When Nb substituting for Ta (site 1 of 2) in HfTa2ZrSi4 [Pmm2] (under +2% of biaxial strain in the (001) plane ({10-10} on the underlying hexagonal axes), 12.5% Nb) is calculated with rev-vdW-DF2, the DOS within ~0.4 eV of E_F is 0.467 states/eV per atom.

When a freestanding sheet of Ge₄H (outermost H replaced by Br) is calculated with r²SCAN, the ionization potential (IP) is 5.6 eV.

We ran PBE on the (100) face of β-GaAlO₃ (17.7 Å thick) and found that its CBM depth below vacuum is 3.8 eV.

We ran r2SCAN+rVV10 on the v_Cr[0] defect in O3-type sodium chromium disulfide [No. 166] (simulation box of 28 atoms) and found that its total spin magnetic moment of the cell is 15 Bohr magnetons and its largest local spin magnetic moment μ_spin is 2.632 Bohr magnetons.

In the lab, GaSe (P63mc) shows a band gap of 3.0 eV (film, 2 layers, 77 K, scanning tunnelling spectroscopy). When 4H-gallium selenide is calculated with HSE06@PBE, the calculated band gap E_g is 1.7 eV.

We ran PBEsol on ZrTi3O8 [I-42m] and found that its formation energy from the elements is -3.2 eV per atom.

When the Si_P defect in filled skutterudite CeOs₄P₁₂ (1 of 24 replaced) is calculated with MACE-MPA-0 (machine-learned potential), the substitutional energy is 0.6 eV.

When the (112̄0) face of TiWC [No. 156] (7.5 Å thick) is calculated with LDA, the electron work function is 4.0 eV.